First-principles data

* W2Re2Se7Te (Pm, no. 6): SCAN mean density of states in a window of roughly ±0.4 eV centred on EF 0.369 states/eV per atom
* As2P5I3 (Cm, no. 8), at 2 GPa: PBE+D3(BJ) maximum first-shell bond length around phosphorus 2.485 angstrom, relative volume variation -10.12 %
* Ca3SiO (Imma, no. 74), (001)-plane biaxial strain: +2%: DFT (PBE) volume 21.8 Å^3/atom [observed: unstrained Ca3SiO (Pnma): volume 20.98 Å³/atom (diffraction)]
* Cd3Mg4O7 (Imm2, no. 44), [010] axis strained uniaxially by -1%: DFT (PBEsol) directionally averaged hole effective mass (harmonic mean) 1.428 m_0, ΔE vs. the undeformed cell 0.432 meV atom⁻¹, applied uniaxial stress (σ > 0 for tension) -0.943 GPa
* ScNbO4 (P-4m2, no. 115): DFT (PBEsol) (remark: without LO-TO splitting) maximum zone-center phonon frequency (no LO-TO splitting) 656 cm-1
* Sr2TiRuO6 (I4/m), +1.6% biaxial strain in the (001) plane: LAK magnetization M 0.20 μB/atom
* rhombohedral perovskite KNbO3, [11-20] axis strained uniaxially by +1%: DFT (PBEsol) (remark: doubtful) directionally averaged hole effective mass (harmonic mean) 1.512 m_0
* KHgAs3O6 (R3, no. 146): DFT (PBEsol) lowest ω_opt(Γ) (< 0 if imaginary) 51.47 cm-1, mean electronic dielectric constant ε∞ 4.372, long-wavelength index of refraction (isotropic average) 2.091
* Ga2TeS (R-3m): DFT (PBE) unit-cell edge length a 3.965 angstrom, cell length c 19.41 angstrom, density ρ 5.637 g/cc, average distance from each atom to its closest neighbor 2.759 angstrom
* YAlO3 (I4/mcm, no. 140): AM05 me* 0.66 m_0
* MoSn2 (P6222): PET-OMAD-S (machine-learned potential) elastic modulus C44 61.76 GPa, VRH Poisson's ratio 0.277, isotropic aggregate VP 4.842 km/s, isotropic aggregate VS 2.688 km/s, Debye characteristic temperature from elastic data 333.6 K
* ScSb3Se2Te4 (Pm): PET-MAD-S 1.6+D3(BJ) (machine-learned potential) formation energy -0.57 eV atom⁻¹
* Pb5Zr3Ti2O15 (R3m, no. 160): DFT (LDA) (remark: doubtful: it includes the strain energy of another functional's geometry) formation energy -2.69 eV atom⁻¹
* TaSi3C4 (P3m1, no. 156), [0001] axis strained uniaxially by -1.6%: DFT (PBE) mean density of states in a window of roughly ±0.2 eV centred on EF 0.323 states/eV per atom
* HfO2 (Pca21, no. 29), [100] axis strained uniaxially by -1%: DFT (PBEsol) calculated Eg^dir 4.520 eV [observed: unstrained HfO2 (monoclinic, P21/c): smallest direct gap 5.61 eV (powder, 300 K, diffuse reflectance)]
* Ta8C5 (R-3m, no. 166): SevenNet-l3i5 (machine-learned potential) (remark: without LO-TO splitting) maximum zone-center phonon frequency (no LO-TO splitting) 623 cm-1
* Ge2Sb2Se2Te3 (Cm, no. 8): MACE-MPA-0 (machine-learned potential) (remark: without LO-TO splitting) maximum zone-center phonon frequency (no LO-TO splitting) 179 cm-1
* ferroelectric orthorhombic ZrO2, [001] axis strained uniaxially by +2.25%: DFT (PBEsol) calculated E_gap 3.60 eV [observed: ZrO2 (phase not stated): band gap 5.8 eV (gate oxide)]
* KLiNb2O6 (R3, no. 146): MACE-MPA-0+D3(BJ) (machine-learned potential) lowest ω_opt(Γ) (< 0 if imaginary) 74.51 cm-1
* HfSn3O8 (Fmm2), at 3 GPa: DFT (PBE) (remark: doubtful: it relaxed to a cell whose proportions differ from the given one's by over 8%) volume 27.8 Å^3/atom
* Cd5HgTe6 (C2/m), at 4 GPa: PW91 (remark: doubtful) mean density of states in a window of roughly ±0.4 eV centred on EF 0.298 states/eV per atom
* Pt (Fm-3m): TPSS volume 15.4 Å^3/atom [observed: volume 15.09 Å³/atom (diffraction)]
* TiTa3Co8 (P3m1, no. 156): DFT (LDA) volume 11.8 Å^3/atom
* TiMoSTe3 (P3m1), -0.75% uniaxial strain along [0001]: rev-vdW-DF2 volume 24.3 Å^3/atom
* Al2NP (R3m, no. 160), [1-100] axis strained uniaxially by -1%: MACE-MPA-0 (machine-learned potential) ΔE vs. the undeformed cell 0.563 meV atom⁻¹, applied uniaxial stress (σ > 0 for tension) -1.179 GPa
* Sc2AlN3 (C2/c, no. 15), (100)-plane biaxial strain: +0.5%: DFT (PBE) calculated E_gap 0.50 eV
* Ta3Nb2C5 (C2/m, no. 12), +2.4% biaxial (001) strain at constant perpendicular cell length: DFT (PBE) average distance from each atom to its closest neighbor 2.243 angstrom, shortest C–neighbor distance in the first coordination shell 2.231 angstrom, maximum first-shell bond length around carbon 2.317 angstrom
* TiSnS4 (Imma, no. 74), (100)-plane biaxial strain: +1.5%: DFT (PBE) volume 23.0 Å^3/atom
* Ag2S (Pn-3m, no. 224): PBE+D3 lowest ω_opt(Γ) (< 0 if imaginary) 32.44 cm-1
* Ni3Cu3Sn2 (R3m, no. 160), at 4.5 GPa: WC mean density of states in a window of roughly ±0.2 eV centred on EF 0.448 states/eV per atom
* SnSi4 (C2, no. 5): DFT (PBEsol) mean distance between the tin site and the 4 closest atoms 2.577 angstrom
* CaMgCuS3 (P-6), +2% uniaxial strain along [0001]: DFT (PBE) mean density of states in a window of roughly ±0.2 eV centred on EF 0.484 states/eV per atom, ΔE vs. the undeformed cell 2.936 meV atom⁻¹, applied uniaxial stress (σ > 0 for tension) 2.389 GPa